First-principles data

C7H9NO6S in P-1, under an applied pressure of 1.5 GPa by r2SCAN+D3(BJ) => lattice constant a 4.932 Å, lattice constant b 7.241 Å, lattice constant c 11.73 Å, density 1.876 g/cm³, mean distance to the nearest neighbour 1.161 Å, shortest distance from S to its first shell of neighbours 1.447 Å; vs measured: C7H9NO6S (P-1): a = 5.206, b = 7.577, c = 11.837 Å (single crystal, 293 K, single-crystal X-ray diffraction, on the paper's own axes)
V3FeCo4 in I4/mmm, under an applied pressure of 5 GPa by DFT (PBEsol) => lattice constant a 3.510 Å, lattice constant c 13.87 Å, density 8.634 g/cm³, mean distance to the nearest neighbour 2.443 Å, shortest distance from Co to its first shell of neighbours 2.433 Å, longest distance from Co to its first shell of neighbours 2.533 Å
Ga4B3As7 in R3m, -1% (0001) biaxial strain by hybrid DFT (HSE06) => lattice constant a 3.700 Å, lattice constant c 65.33 Å, density 5.375 g/cm³, mean distance to the nearest neighbour 2.203 Å, shortest distance from As to its first shell of neighbours 2.067 Å, longest distance from As to its first shell of neighbours 2.446 Å
Zr10CrW in P-1 by DFT (r2SCAN) => lattice constant a 5.788 Å, lattice constant b 6.785 Å, lattice constant c 7.693 Å, density 7.373 g/cm³, mean distance to the nearest neighbour 2.839 Å, shortest distance from Zr to its first shell of neighbours 2.715 Å
β-arsenic telluride in R-3m, under uniaxial strain of +2.4% in the [0001] direction by HSE06+D3 => lattice constant a 4.009 Å, lattice constant c 30.05 Å, density 6.343 g/cm³, mean distance to the nearest neighbour 2.832 Å, shortest distance from Te to its first shell of neighbours 2.801 Å, longest distance from Te to its first shell of neighbours 2.959 Å; vs measured: unstrained As2Te3 (C2/m): density = 6 g/cm³ (300 K); unstrained As2Te3 (R-3m): a = 4.047, c = 29.492 Å (300 K, powder diffraction)
La2Y3LuO9 in P3m1, -2.4% uniaxial strain along [0001] by DFT (r2SCAN) => lattice constant a 3.765 Å, lattice constant c 17.34 Å, density 6.735 g/cm³, mean distance to the nearest neighbour 2.315 Å, shortest distance from O to its first shell of neighbours 2.191 Å, longest distance from O to its first shell of neighbours 3.139 Å
LiMgIr4Sn4 in Pmm2, +1.5% (001) biaxial strain by DFT (r2SCAN) => lattice constant a 4.400 Å, lattice constant b 4.487 Å, lattice constant c 9.487 Å, density 11.30 g/cm³, mean distance to the nearest neighbour 2.684 Å, shortest distance from Mg to its first shell of neighbours 2.757 Å
ZrNb2Si2C5 in P3m1 by DFT (r2SCAN) => lattice constant a 3.298 Å, lattice constant c 13.88 Å, density 4.994 g/cm³, mean distance to the nearest neighbour 1.981 Å